DFT results

Task: estimate the r2SCAN result for the (211) facet of HfZr2Si in P42/n.
Answer: work function Φ 4.00 eV

Task: estimate the r2SCAN result for the (211) facet of Ni2Zn3Si in Fd-3m (spin-unpolarized).
Answer: surface energy 1.61 J m-2

Task: estimate the r2SCAN result for the (001) surface of NaYMgMoO6 in Pc.
Answer: surface energy 1.23 J m-2

Task: estimate the HSE06 result for Gd8Bi2O15 in P-3m1.
Answer: calculated band gap 3.48 eV

Task: estimate the G0W0 with spin-orbit coupling result for ZrW2O8 in P213.
Answer: calculated band gap 5.98 eV
Measurements on it find a band gap of 4.0 eV.

Q: What does r2SCAN give for Ti40CuC15N20 in P-1 (no spin)?
A: The calculated band gap is 0.00 eV.

Task: estimate the r2SCAN result for CoReN2 in P-6m2.
Answer: calculated band gap 0.10 eV

Task: estimate the r²SCAN+rVV10 result for Bi2S3 (bismuth sulfide) in C2/m.
Answer: average volume per atom 25.5 Å³/atom
In experiments on Bi2S3 (Pnma), the volume is 24.91 Å³/atom (diffraction).